Computed values

r2SCAN gives zinc-blende ZnSe a volume of 23 Å³/atom. As measured, ZnSe (F-43m) has a volume of 22.55 Å³/atom (diffraction).